Simulation summary

We ran r2SCAN on Sc₅InN₆ (P-3m1) and found that its ρ is 5.022 g/cm3, its average nearest-neighbor distance is 2.260 Å, its lattice parameter along the a axis is 3.214 Å, its unit-cell parameter c is 15.65 Å and its mean distance d_avg of the 6 nearest atoms from the In site is 2.309 Å. When GaAlSb2 (P21/m) is calculated with PET-MAD-S 1.6+D3(BJ) (machine-learned potential), the lowest Γ-point phonon frequency excluding acoustic modes (imaginary reported as negative) is 38.54 1/cm, the lattice thermal conductivity (κxx + κyy + κzz)/3 at 300 K is 21.96 W/m·K and the average lattice thermal conductivity of the isotopically pure crystal at 300 K is 22.43 W/m·K. When WC-type HfS (-1.2% (11-20) biaxial strain) is calculated with r2SCAN, the lattice parameter along the a axis is 3.372 Å, the unit-cell parameter c is 3.394 Å, the ρ is 10.35 g/cm3, the average nearest-neighbor distance is 2.583 Å, the d_min(Hf–first shell) is 2.583 Å and the d_max from Hf to its first coordination shell is 2.595 Å. As measured, unstrained HfS (hexagonal, P-6m2) has a = 3.375, c = 3.435 Å. We ran PET-OMAD-S+D3(BJ) (machine-learned potential) on Na₂HgO₂ (I4/mmm) and found that its average volume per atom is 14.6 Å³ per atom. As measured, Na2HgO2 (I4/mmm) has a volume of 15.49 Å³/atom (diffraction). When chalcopyrite CuInS₂ (+1.5% (001) biaxial strain) is calculated with r2SCAN, the average volume per atom is 21.4 Å³ per atom. As measured, unstrained CuInS2 (I-42d) has a volume of 21.20 Å³/atom (diffraction). When Ra₂SrBr₆ (P-62m) is calculated with LAK, the electron effective mass is 0.46 m_0. We ran PBEsol on Fe₂Si (P-3m1) (+1% (0001) biaxial strain) and found that its average DOS within approximately ±0.2 eV of the Fermi level is 0.579 states/eV per atom, its spin polarization near EF is 52.26 %, its maximum local spin moment is 2.564 μB, its ΔE vs. the undeformed cell is 3.495 meV/atom and its average of the two in-plane principal stresses (tension taken as positive) is 5.341 GPa. When Rb₅LiO₆ (Imm2) is calculated with r2SCAN, the average volume per atom is 20.9 Å³ per atom.